Calculated properties

Li4TeO5 (space group P-1); PBEsol; average volume per atom: 9.2 Å³ per atom; vs expt.: volume = 9.12 Å³/atom (diffraction)
AlSb (aluminium antimonide) (space group Pa-3); SevenNet-0 (machine-learned potential); average volume per atom: 27.6 Å³ per atom; vs expt.: AlSb (F-43m): volume = 28.86 Å³/atom (diffraction)
MgPb2Se2Te (space group Imm2); MACE-MPA-0 (machine-learned potential); average volume per atom: 29.1 Å³ per atom
Co4NiSi10 (space group Immm), +1.6% biaxial strain in the (001) plane; PBEsol; average volume per atom: 12.9 Å³ per atom
SnSiGe2 (space group I-42d), +2% uniaxial strain along [001]; r2SCAN; average volume per atom: 24.9 Å³ per atom
In2GeSiO7 (space group C2/m), C2/m order with 100% unlike pairs; revPBE; average volume per atom: 13.3 Å³ per atom
MoN (molybdenum mononitride) (space group P63/mmc); SevenNet-l3i5 (machine-learned potential); average volume per atom: 10.2 Å³ per atom; vs expt.: MoN (P63mc): volume = 10.01 Å³/atom (diffraction)
GaPO4 (gallium(III) phosphate) (space group I-4), +3.6% uniaxial strain along [110]; MACE-MPA-0 (machine-learned potential); average volume per atom: 16.4 Å³ per atom; vs expt.: unstrained GaPO4 (P3121): volume = 12.74 Å³/atom (293 K, diffraction)
K2NiF4-type La2NiO4; PBEsol; average volume per atom: 12.9 Å³ per atom; vs expt.: volume = 13.52 Å³/atom (diffraction)
Fe4CoPtNi2 (space group P4mm); EAM (force field) (remark: doubtful: it relaxed to a cell whose proportions differ from the given one's by over 8%); average volume per atom: 11.6 Å³ per atom
BiSbSeTe2 (space group Cm), -1.6% uniaxial strain along [100]; PBE+D3(BJ); average volume per atom: 30.6 Å³ per atom
HfTi3O8 (space group Cm), +1.2% biaxial strain in the (010) plane; PBEsol; average volume per atom: 12.7 Å³ per atom